First-principles data

compound, space group, case, theory, remark, result, measured
ordered Ga0.25Al0.75As, P-43m, keeping the InAl3As4 lattice, DFT (PBEsol), -, calculated minimum direct band gap 0.978 eV, "unstrained Ga0.25Al0.75As (alloy, F-43m): smallest direct gap 2.42 eV (300 K, Schottky barrier photoresponse)"
ZnSiN2, P3m1, -, DFT (PBEsol), -, volume 10 Å^3/atom, -
SiGe, P-3m1, -, DFT (PBEsol), -, volume 21 Å^3/atom, -
HfTiC2, I41/amd, -, DFT (PBEsol), -, resistivity ρ at 300 K 17 μΩ-cm, -
CsCl, F-43m, -, DFT (PBEsol), without LO-TO splitting, ω_max(Γ) 112 cm^-1, "CsCl (Pm-3m): highest zone-centre phonon 101 cm⁻¹ (film, far-infrared transmission)"
zinc-blende BeS, -, uniaxial strain ε = +0.5% along [110], DFT (PBEsol), -, Hill-averaged shear modulus G_H 66.04 GPa; Hill-averaged Young's modulus 161.3 GPa; strain-induced change in total energy 0.142 meV atom⁻¹; uniaxial tensile stress (negative in compression) 0.829 GPa; Poisson's ratio (Voigt–Reuss–Hill average) 0.222, -
rock-salt MgS, -, -, DFT (PBE), -, calculated E_gap 2.8 eV, -
ordered Sr0.5Ca0.5O, P4/mmm, -, DFT (PBEsol), -, mass density 4.309 g/cm³; average nearest-neighbor distance ⟨d_NN⟩ 2.486 Å; mean separation ⟨d⟩ between strontium and its 6 closest neighbors 2.487 Å; mean separation ⟨d⟩ between calcium and its 6 closest neighbors 2.487 Å, -
BN, F-43m, at 6 GPa, GFN1-xTB (tight binding), -, calculated E_gap 9.9 eV, "BN (cubic, F-43m) at ambient pressure: band gap 6.0 eV (uncertainty 0.5 eV, X-ray emission spectra)"
altaite (PbTe), -, -, PBE0, -, calculated minimum direct band gap 1.420 eV, "smallest direct gap 0.32 eV (rocksalt, 300 K, direct)"
GaInBP3, P3m1, -, LAK, -, CBM effective mass 0.21 m0, -
Ga2Cu, P-3m1, -, DFT (PBEsol), without LO-TO splitting, ω_max(Γ) 210 cm^-1, -
half-Heusler ZrNiSn, -, -, PET-OMAD-S (machine-learned potential), -, Poisson's ratio (Voigt–Reuss–Hill average) 0.266; isotropic aggregate V_P 5.228 km s⁻¹; shear sound speed (polycrystalline) 2.953 km s⁻¹; Θ_D (elastic) 369.0 K, "Poisson's ratio 0.249 (half-Heusler, polycrystal, hot-pressed), Debye temperature 398 K (from elastic constants, speeds of sound)"
half-Heusler TiPtSn, F-43m, -, GW (G0W0 from PBE), -, calculated minimum direct band gap 1.873 eV, -
xenotime-type ScPO4, -, -, PET-OMAD-S (machine-learned potential), -, elastic constant C44 96.37 GPa; Poisson's ratio (Voigt–Reuss–Hill average) 0.275; isotropic aggregate V_P 8.532 km s⁻¹; shear sound speed (polycrystalline) 4.756 km s⁻¹; Θ_D (elastic) 720.8 K, -
YGaN2, P3m1, "(11-20) biaxial strain, ε = -0.75%", DFT (PBEsol), -, calculated minimum direct band gap 1.080 eV, -
rock-salt BaS, -, -, DFT (PBEsol), -, E_form -2.1 eV per atom, "formation enthalpy -440 kJ/mol (NaCl type (B1), 298 K)"
tetragonal LaC2, I4/mmm, +1.2% biaxial strain in the (001) plane, DFT (PBEsol), -, "density of states within about 0.2 eV of the Fermi energy 0.342 states/eV per atom; ⟨v_F⟩ 7.255 10⁵ m/s; directionally averaged bare plasma frequency 5.706 eV; Drude ħω_p (ab-plane component) 5.231 eV; ω_p ∥ c 6.553 eV; bulk resistivity × MFP, directional mean 12.32 10⁻¹⁶ Ω m²", -
zinc-blende GaP, F-43m, -, DFT (LDA), -, volume 20 Å^3/atom, volume 20.24 Å³/atom (diffraction)
CsCl-type CsI, Pm-3m, -, HSE06@PBE, -, calculated minimum direct band gap 5.027 eV, band gap 6.3 eV (B2 (CsCl-type))
ZrVC2, P4/mmm, -, PW91, -, density of states within about 0.2 eV of the Fermi energy 0.473 states/eV per atom; ⟨v_F⟩ 4.030 10⁵ m/s, -
tetragonal BaO2, I4/mmm, +1.5% [110]/[001] shear strain, DFT (r2SCAN), -, strain-induced change in total energy 0.393 meV atom⁻¹; τ_shear 0.466 GPa, -
WMoN2, P-6m2, -, PET-OMAD-S (machine-learned potential), -, E_form -0.4 eV per atom, -
AlBN2, P-4m2, "(110) biaxial strain, ε = -1%", optB88-vdW, -, CBM effective mass 0.43 m0, -
RbYS2, R-3m, "+1.6% biaxial strain in the (0001) plane, other dimensions held", HSE06@PBE, -, calculated minimum direct band gap 4.070 eV, -
ScInN2, P3m1, -, MACE-MPA-0 (machine-learned potential), -, Hill-averaged shear modulus G_H 44.62 GPa; Hill-averaged Young's modulus 118.0 GPa; elastic constant C11 187.0 GPa; elastic constant C12 96.29 GPa; elastic constant C13 73.37 GPa; elastic constant C33 146.8 GPa, -
MoZr3N4, P-6m2, -, DFT (LDA), -, density of states within about 0.2 eV of the Fermi energy 0.550 states/eV per atom, -
hexagonal close-packed Mg, -, at 1 GPa, DFT (LDA), -, ⟨v_F⟩ 10.73 10⁵ m/s, -
AuGaO2, R-3m, -, PET-OMAD-S (machine-learned potential), -, min. optical phonon freq. at Γ (imag. as negative) 99.70 cm^-1, -
rock-salt TiC, Fm-3m, -, DFT (PBEsol), -, "density of states within about 0.2 eV of the Fermi energy 0.150 states/eV per atom; directionally averaged bare plasma frequency 3.585 eV; bulk resistivity × MFP, directional mean 23.58 10⁻¹⁶ Ω m²", -
Zn2STe, R3m, -, WC, -, calculated E_gap 0.2 eV, ZnS0.5Te0.5 (alloy): band gap 2.36 eV
MgInAlO4, R3m, -, PET-OMat-S (machine-learned potential), -, Hill-averaged shear modulus G_H 67.29 GPa; Hill-averaged Young's modulus 176.2 GPa; elastic constant C11 240.4 GPa; elastic constant C12 116.8 GPa; elastic constant C13 104.1 GPa; elastic constant C33 256.8 GPa, -